Q: What does PBE give for W3PdGe2Si3 in Fmm2?
A: The crystal density is 11.10 g/cm³, the mean nearest-neighbour (NN) spacing is 2.635 Å, the cell length a is 4.614 Å, the lattice parameter b is 13.93 Å, the c is 8.262 Å and the average nearest-neighbor distance around Ge (CN = 10) is 2.714 Å.

Q: What does PBEsol give for Cs2Pd2PtS4 in Fmmm?
A: The crystal density is 5.668 g/cm³, the mean nearest-neighbour (NN) spacing is 2.632 Å, the cell length a is 6.237 Å, the lattice parameter b is 10.83 Å, the c is 13.91 Å and the average nearest-neighbor distance around Pt (CN = 4) is 2.335 Å.

Task: estimate the PBE result for Sr2SnTiO6 in P4mm.
Answer: crystal density 5.505 g/cm³, mean nearest-neighbour (NN) spacing 2.107 Å, cell length a 5.672 Å, c 4.105 Å and average nearest-neighbor distance around Sr (CN = 12) 2.862 Å

Q: What does PBE give for InGa3Al4N8 in P1?
A: The crystal density is 4.836 g/cm³, the mean nearest-neighbour (NN) spacing is 1.929 Å, the cell length a is 6.116 Å, the lattice parameter b is 6.130 Å, the c is 6.435 Å and the average nearest-neighbor distance around Ga (CN = 4) is 1.977 Å.

Experiment gives GdCo5 (P6/mmm) a density of 8.828 g/cm³ (CaCu5 type, X-ray density) and a = 4.98, c = 3.98 Å.
Task: estimate the PBEsol result for GdCo5 in P6/mmm (remark: not the ground state).
Answer: crystal density 9.453 g/cm³, mean nearest-neighbour (NN) spacing 2.469 Å, cell length a 4.842 Å, c 3.910 Å and average nearest-neighbor distance around Co (CN = 6) 2.407 Å

Q: What does PBEsol give for Li4Zn2SiGeO8 in Pm?
A: The crystal density is 3.861 g/cm³, the mean nearest-neighbour (NN) spacing is 1.798 Å, the cell length a is 4.988 Å, the lattice parameter b is 6.140 Å, the c is 5.438 Å and the lattice angle β of the conventional cell is 90.07 °.

Q: What does PBEsol give for LuScSiGeO7 in P1?
A: The crystal density is 5.269 g/cm³, the mean nearest-neighbour (NN) spacing is 1.764 Å, the cell length a is 4.806 Å, the lattice parameter b is 5.453 Å, the c is 5.511 Å and the average nearest-neighbor distance around Si (CN = 4) is 1.644 Å.

Task: estimate the PBEsol result for W2HfSnS8 in C2/m.
Answer: crystal density 6.120 g/cm³, mean nearest-neighbour (NN) spacing 2.430 Å, cell length a 11.93 Å, lattice parameter b 6.583 Å, c 7.549 Å and lattice angle β of the conventional cell 122.5 °

Task: estimate the PBEsol result for Zn4TeS3 in P-43m.
Answer: crystal density 4.737 g/cm³, mean nearest-neighbour (NN) spacing 2.378 Å, cell length a 5.541 Å, average nearest-neighbor distance around Te (CN = 4) 2.546 Å and average nearest-neighbor distance around S (CN = 4) 2.355 Å

Q: What does LDA give for Sc2AlInN4 in Pmm2?
A: The crystal density is 5.630 g/cm³, the mean nearest-neighbour (NN) spacing is 2.149 Å, the cell length a is 3.110 Å, the lattice parameter b is 4.428 Å, the c is 6.162 Å and the average nearest-neighbor distance around In (CN = 6) is 2.228 Å.

Task: estimate the PBE result for K2Al2ZrO6 in R-3m.
Answer: crystal density 3.005 g/cm³, mean nearest-neighbour (NN) spacing 1.952 Å, cell length a 5.855 Å, c 17.83 Å and average nearest-neighbor distance around Al (CN = 3) 1.704 Å

Q: What does PBE+D3(BJ) give for Bi4Sb4Se3S3Te6 in Pm?
A: The crystal density is 6.924 g/cm³, the mean nearest-neighbour (NN) spacing is 2.935 Å, the cell length a is 7.220 Å, the lattice parameter b is 4.170 Å, the c is 19.44 Å and the lattice angle β of the conventional cell is 97.11 °.

Task: estimate the PBE result for Cu2GaAlO4 in Pnnm.
Answer: crystal density 5.508 g/cm³, mean nearest-neighbour (NN) spacing 1.900 Å, cell length a 5.124 Å, lattice parameter b 11.49 Å, c 2.949 Å and average nearest-neighbor distance around Ga (CN = 6) 2.008 Å

Q: What does PBEsol give for SnC3Si8 in C222?
A: The crystal density is 3.399 g/cm³, the mean nearest-neighbour (NN) spacing is 2.009 Å, the cell length a is 4.985 Å, the lattice parameter b is 14.92 Å, the c is 4.983 Å and the average nearest-neighbor distance around Sn (CN = 4) is 2.450 Å.

Q: What does r2SCAN give for Zn3CdSe4 in P-43m?
A: The crystal density is 5.360 g/cm³, the mean nearest-neighbour (NN) spacing is 2.487 Å, the cell length a is 5.784 Å and the average nearest-neighbor distance around Se (CN = 4) is 2.506 Å.

Q: What does PBEsol give for Y3ErNi4Sb4 in P-43m?
A: The crystal density is 7.787 g/cm³, the mean nearest-neighbour (NN) spacing is 2.715 Å, the cell length a is 6.270 Å, the average nearest-neighbor distance around Er (CN = 4) is 2.716 Å and the average nearest-neighbor distance around Y (CN = 4) is 2.715 Å.

Q: What does r2SCAN give for NbV2SnO8 in Immm?
A: The crystal density is 5.561 g/cm³, the mean nearest-neighbour (NN) spacing is 1.970 Å, the cell length a is 6.193 Å, the lattice parameter b is 6.498 Å, the c is 6.552 Å and the average nearest-neighbor distance around Sn (CN = 6) is 2.063 Å.

Q: What does PBEsol give for Y4AlGaN6 in R3?
A: The crystal density is 4.938 g/cm³, the mean nearest-neighbour (NN) spacing is 2.045 Å, the cell length a is 6.376 Å, the c is 15.37 Å, the average nearest-neighbor distance around Al (CN = 4) is 2.001 Å and the average nearest-neighbor distance around Ga (CN = 4) is 2.064 Å.

Q: What does PBE give for AlIn3N2As2 in P3m1?
A: The crystal density is 5.531 g/cm³, the mean nearest-neighbour (NN) spacing is 2.290 Å, the cell length a is 3.795 Å, the c is 13.22 Å, the nearest-neighbor distance averaged over Al atoms is 2.227 Å and the nearest-neighbor distance averaged over In atoms is 2.219 Å.

Q: What does PBE give for NaLiTaNbO6 in R3?
A: The crystal density is 5.649 g/cm³, the mean nearest-neighbour (NN) spacing is 1.977 Å, the cell length a is 5.403 Å, the c is 13.95 Å, the average nearest-neighbor distance around Li (CN = 6) is 2.237 Å and the average nearest-neighbor distance around Na (CN = 6) is 2.441 Å.

Q: What does PBEsol give for HfGeO4 in C2/m?
A: The crystal density is 6.821 g/cm³, the mean nearest-neighbour (NN) spacing is 1.841 Å, the cell length a is 11.94 Å, the lattice parameter b is 3.864 Å, the c is 7.144 Å and the lattice angle β of the conventional cell is 111.4 °.

Q: What does PBE give for Hf2Co3GeSi3 in Amm2?
A: The crystal density is 8.987 g/cm³, the mean nearest-neighbour (NN) spacing is 2.434 Å, the cell length a is 3.973 Å, the lattice parameter b is 10.29 Å, the c is 6.240 Å and the average nearest-neighbor distance around Hf (CN = 12) is 2.837 Å.

Q: What does PBE give for LiAgBa2F6 in Fm-3m?
A: The crystal density is 5.419 g/cm³, the mean nearest-neighbour (NN) spacing is 2.197 Å, the cell length a is 8.514 Å, the average nearest-neighbor distance around Li (CN = 6) is 1.947 Å and the average nearest-neighbor distance around Ag (CN = 6) is 2.310 Å.

Q: What does r2SCAN give for ZnCd3TeSe2S in Cm?
A: The crystal density is 5.374 g/cm³, the mean nearest-neighbour (NN) spacing is 2.513 Å, the cell length a is 8.572 Å, the lattice parameter b is 8.554 Å, the c is 6.070 Å and the lattice angle β of the conventional cell is 90.63 °.

Experiment gives Sc2Si2O7 (C2/m) a density of 3.3 g/cm³ (thortveitite) and a = 6.503, b = 8.498, c = 4.682 Å (structure refinement, on the paper's own axes).
Task: estimate the LDA result for thortveitite (Sc2Si2O7).
Answer: crystal density 3.471 g/cm³, mean nearest-neighbour (NN) spacing 1.705 Å, cell length a 6.429 Å, lattice parameter b 8.417 Å, c 4.674 Å and lattice angle β of the conventional cell 102.5 °

Q: What does PBEsol give for MgCdHf2Re4Fe4 in P1?
A: The crystal density is 13.59 g/cm³, the mean nearest-neighbour (NN) spacing is 2.610 Å, the cell length a is 5.003 Å, the lattice parameter b is 5.006 Å, the c is 8.229 Å and the average nearest-neighbor distance around Mg (CN = 16) is 2.966 Å.

Task: estimate the PBEsol result for KTiZr2O6 in Amm2.
Answer: crystal density 3.188 g/cm³, mean nearest-neighbour (NN) spacing 2.006 Å, cell length a 7.279 Å, lattice parameter b 5.894 Å, c 8.874 Å and average nearest-neighbor distance around Zr (CN = 4) 1.982 Å

Q: What does PBEsol give for ZnCuRh4O8 in F-43m?
A: The crystal density is 7.263 g/cm³, the mean nearest-neighbour (NN) spacing is 2.007 Å, the cell length a is 8.487 Å, the average nearest-neighbor distance around Zn (CN = 4) is 1.988 Å and the average nearest-neighbor distance around Cu (CN = 4) is 2.014 Å.

Q: What does PBE give for Al4AsPSb2 in Cm?
A: The crystal density is 3.666 g/cm³, the mean nearest-neighbour (NN) spacing is 2.498 Å, the cell length a is 13.85 Å, the lattice parameter b is 4.187 Å, the c is 7.258 Å and the lattice angle β of the conventional cell is 100.1 °.

Task: estimate the PBE result for Ag4AuBi in C2.
Answer: crystal density 11.60 g/cm³, mean nearest-neighbour (NN) spacing 2.948 Å, cell length a 9.450 Å, lattice parameter b 5.251 Å, c 5.788 Å and lattice angle β of the conventional cell 123.4 °

Q: What does PBEsol give for CaZnCu4 in P-6m2?
A: The crystal density is 6.647 g/cm³, the mean nearest-neighbour (NN) spacing is 2.554 Å, the cell length a is 5.094 Å, the c is 3.997 Å, the average nearest-neighbor distance around Cu (CN = 6) is 2.490 Å and the average nearest-neighbor distance around Zn (CN = 6) is 2.489 Å.

Task: estimate the PBE+D3(BJ) result for Tl6Al5GaS3Se9 in P31m.
Answer: crystal density 5.782 g/cm³, mean nearest-neighbour (NN) spacing 2.553 Å, cell length a 6.711 Å, c 16.48 Å, average nearest-neighbor distance around Ga (CN = 4) 2.602 Å and average nearest-neighbor distance around Al (CN = 4) 2.519 Å